TaVCr4Ga2 (space group I4/mmm, tetragonal); DFT (PBEsol) (remark: doubtful); volume per atom: 13 Å3/atom
LiScBr4 (space group P2/m, monoclinic); DFT-LDA; volume per atom: 25 Å3/atom
Pb2SnSTe2 (space group P3m1), +0.8% biaxial strain in the (0001) plane; vdW-DF3-opt2; volume per atom: 31 Å3/atom
ordered Mg0.2Zn0.8S (space group I-4, tetragonal); DFT-LDA; volume per atom: 19 Å3/atom
chalcopyrite CuGaSe2 (space group I-42d), at 1 GPa; DFT-LDA; volume per atom: 21 Å3/atom [experimental value: CuGaSe2 (I-42d) at ambient pressure: volume 21.76 Å³/atom (293 K, diffraction)]
MoIr5 (space group Cmmm, orthorhombic); MACE-MPA-0 (machine-learned potential); volume per atom: 15 Å3/atom
NaGeCl3 (space group R3c), +1.5% biaxial strain in the (0001) plane; PET-OMat-S (machine-learned potential); volume per atom: 32 Å3/atom
Cu2SiS3 (space group Imm2, orthorhombic); DFT-LDA; volume per atom: 17 Å3/atom
ZrIrZnIn (space group F-43m), +2% uniaxial strain along [110]; optB88-vdW; volume per atom: 18 Å3/atom
BaZnBO3F (space group P-6, hexagonal), (11-20)-plane biaxial strain: +1%; DFT (r2SCAN); volume per atom: 14 Å3/atom [experimental value: unstrained BaZnBO3F (P-6): volume 13.59 Å³/atom (diffraction)]
Mg2Y2HgAu3 (space group I4mm, tetragonal); r2SCAN+SOC; volume per atom: 21 Å3/atom
SnRuGe (space group F-43m, cubic); DFT (PBEsol); volume per atom: 19 Å3/atom
MgSn4Se5 (space group R-3m, rhombohedral), (0001)-plane biaxial strain: +0.5%; DFT (r2SCAN); volume per atom: 26 Å3/atom
V6Cu3Ag (space group Amm2); N12; volume per atom: 13 Å3/atom
NaPt3B (space group P6/mmm, hexagonal); DFT (PBEsol); volume per atom: 15 Å3/atom [experimental value: volume 14.67 Å³/atom (diffraction)]
RuZnGaAl (space group F-43m, cubic); MACE-MPA-0 (machine-learned potential); volume per atom: 14 Å3/atom
Cs2ThCl4IBr (space group Cm, monoclinic); DFT (PBEsol); volume per atom: 37 Å3/atom
ScNiAl2 (space group Cmcm); DFT-LDA; volume per atom: 15 Å3/atom
MgGe4O9 (space group C2); hybrid DFT (HSE06); volume per atom: 12 Å3/atom
LiTaSe3 (space group R3c, rhombohedral); DFT (r2SCAN); volume per atom: 22 Å3/atom
ordered Cd0.6Hg0.4Se0.2Te0.8 (space group I-4m2, tetragonal); CAM-B3LYP; volume per atom: 34 Å3/atom
aluminum nitride (space group P42/mnm, tetragonal), (110)-plane biaxial strain: +2%; MEAM (force field) (remark: doubtful: it relaxed to a cell whose proportions differ from the given one's by over 8%); volume per atom: 11 Å3/atom [experimental value: unstrained AlN (P63mc): volume 10.43 Å³/atom (diffraction)]
rock-salt scandium monoselenide, (001)-plane biaxial strain: +2%; DFT (r2SCAN); volume per atom: 21 Å3/atom [experimental value: unstrained ScSe (Fm-3m): volume 20.09 Å³/atom (diffraction)]
Mg6Rh2Pd (space group P-3m1, trigonal); DFT (r2SCAN); volume per atom: 17 Å3/atom
Ca2In3GaTe8 (space group Pm), +2.4% biaxial strain in the (010) plane; DFT (r2SCAN); volume per atom: 35 Å3/atom
LaPdCuZn (space group R3m), -3.6% biaxial strain in the (11-20) plane; HISS; volume per atom: 20 Å3/atom
VPd (space group P4/nmm, tetragonal); DFT (PBEsol); volume per atom: 14 Å3/atom
ordered PbS0.8Se0.2 (space group I4/mmm, tetragonal); hybrid DFT (HSE06); volume per atom: 27 Å3/atom
Zn7Rh (space group Fm-3m, cubic); MS2; volume per atom: 13 Å3/atom
Al2SiTe (space group I-42d, tetragonal); TM; volume per atom: 26 Å3/atom
BaPtCuGe2 (space group I-4m2, tetragonal); r2SCAN+SOC; volume per atom: 22 Å3/atom
ordered In0.5Al0.5Sb (space group P3m1, trigonal), (0001)-plane biaxial strain: -2.25%; DFT (PBEsol); volume per atom: 31 Å3/atom